Simulation summary

Crystal, Space group, System, experimental value, Method, Remark, Result
ordered Mg0.2Zn0.8Pt, No. 123, -, -, HSE06, doubtful: it includes the strain energy of another functional's geometry, formation energy per atom -0.78 eV atom⁻¹
UBi2, P4/nmm, -, -, PBEsol, not the ground state, net magnetic moment μ 0.67 μB per atom
Mn3PtN, P-4m2, -, -, PBEsol, -, average DOS within approximately ±0.4 eV of the Fermi level 0.814 states/eV per atom; largest atomic spin magnetic moment 2.568 μ_B
MgCdSSe, P3m1, "(11-20) surface, 8.3 Å film", -, HSE12, -, computed bandgap energy 3.61 eV
Sr2MgGa3Sn4, P-4m2, "neutral Sr-on-Sn antisite (site 2 of 3), 30-atom cell, from the pure elements", -, r2SCAN+SOC, doubtful: it includes the strain energy of another functional's geometry, formation energy E_f -0.03 eV
Ca2Zn2PS2Cl, No. 44, -, -, HSE06, -, computed bandgap energy 1.58 eV
ScTiSnN (scandium titanium tin nitride), No. 186, "(10-10) face, d_slab = 13.7 Å", -, PBEsol, -, workfunction 3.52 eV
Mg2TaN3 (magnesium tantalum nitride), No. 15, "(110) face, d_slab = 9.9 Å", -, HSE06, -, surface energy 1.52 J/m^2
InAl2Sb3, Cc, "(010) surface, 13.3 Å film", -, HISS+SOC, -, computed smallest direct gap 1.736 eV
Y-Ti-Nb-Ir compound YTiNbIr2, No. 119, "(100) face, d_slab = 4.3 Å", -, PBEsol, -, surface energy 1.96 J/m^2
Mg2C3 (magnesium carbide), No. 12, "(010) face, d_slab = 11.6 Å", -, r2SCAN+rVV10, -, electron affinity χ 2.27 eV
ordered Cd0.4Hg0.2Zn0.4Se(11-20) surface, No. 160, d_slab = 8.3 Å, -, SG4, -, ionization potential 5.50 eV
MgHgZn4Te6 (magnesium mercury zinc telluride), No. 8, "neutral Cu interstitial (Cu_i), 36-site supercell", -, r2SCAN, -, largest atomic shift in the host crystal 0.197 Å
RuIr2Co, P4/mmm, -, -, r2SCAN, doubtful, "single-crystal elastic constant C44 236.6 GPa; isotropic Poisson ratio (VRH) 0.244; speed of sound (longitudinal, polycrystalline) 5.754 km/s; speed of sound (shear waves, polycrystal) 3.347 km/s; elastic Debye temperature θ_D 467.0 K"
La-Rh-Ga compound LaRhGa5, No. 123, "Ga-site Zn (ZnGa) (12-fold site), site fraction 1/20", -, HSE12s, -, average DOS within approximately ±0.4 eV of the Fermi level 0.261 states/eV per atom
MoSSe, -, 2D form, -, HISS, -, computed widest gap in the density of states around E_F 2.208 eV; computed highest occupied to lowest unoccupied eigenvalue gap 2.208 eV
Ag3NO3Se, No. 161, "Se-site I (ISe), site fraction 1/4", -, MACE-MPA-0 (machine-learned potential), -, substitutional energy 1.98 eV
AcLaS4, -, "(010) film, about 8 Å thick (on the ordered crystal's own axes), with Y for the outermost Ac", -, r2SCAN, -, ionization potential 4.78 eV
MgNiP (magnesium nickel phosphide), No. 194, "P-site Te (TeP), site fraction 1/8", -, r2SCAN, -, substitutional energy 1.17 eV
Ta-W-Ru compound Ta5WRu6, No. 71, -, -, optB88-vdW, doubtful: it includes the strain energy of another functional's geometry, formation energy per atom -0.35 eV atom⁻¹
Fe-Co-Pd compound FeCo5Pd2, No. 156, "(11-20) face, d_slab = 6.4 Å", -, PBEsol, -, average DOS within approximately ±0.2 eV of the Fermi level 0.972 states/eV per atom; spin polarization near E_F -66.67 %; largest atomic spin magnetic moment 3.019 μ_B
Cr3GeC, No. 63, "neutral C on the Ge site (CGe), 30-site supercell", -, r2SCAN+rVV10, doubtful, average DOS within approximately ±0.4 eV of the Fermi level 0.676 states/eV per atom; spin polarization near E_F 21.12 %; cell spin magnetic moment 21.69 μ_B; largest atomic spin magnetic moment 2.184 μ_B
WSSe, No. 6, -, -, HISS, -, m_e* 0.48 m0
MgCu2O3 (magnesium copper oxide), No. 59, -, -, MS-PBEl, -, average DOS within approximately ±0.4 eV of the Fermi level 0.364 states/eV per atom
Ba2Sr2SnS5, Cm, -, -, LDA, doubtful, harmonic average of the effective mass of holes over crystal directions 0.415 m0
hexagonal ZrP, -, "Zr-site Nb (NbZr), site fraction 1/16", -, r2SCAN, -, average DOS within approximately ±0.4 eV of the Fermi level 0.308 states/eV per atom
alpha-SrGeP2O8, -, -, -, HSE06, -, computed widest gap in the density of states around E_F 6.525 eV; computed highest occupied to lowest unoccupied eigenvalue gap 6.525 eV
Hf-Nb-Mo compound HfNb2Mo, No. 123, "(110) face, d_slab = 9.1 Å", -, HSE06, doubtful: it includes the strain energy of another functional's geometry, surface energy 2.11 J/m^2
WRuO4 (tungsten ruthenium oxide), No. 65, -, -, PBEsol, -, V/N 10.7 Å^3/atom
Mo-Ru-Al compound Mo2RuAl5, No. 123, "neutral Ru vacancy (VRu), 32-site supercell", -, vdW-DF-cx, -, average DOS within approximately ±0.4 eV of the Fermi level 0.662 states/eV per atom
Pd-Pt-Sn compound PdPtSn, No. 189, "Sn-site Al (AlSn) (next to 6 Pd and 3 Pt), site fraction 1/9", -, r2SCAN+SOC, doubtful: it includes the strain energy of another functional's geometry, substitutional energy -0.94 eV
orthorhombic perovskite SrSnO3, No. 62, -, "band gap 3.9 eV (powder, 295 K, UV-Vis-NIR reflectance)", HSEsol, -, computed widest gap in the density of states around E_F 3.806 eV; computed highest occupied to lowest unoccupied eigenvalue gap 3.806 eV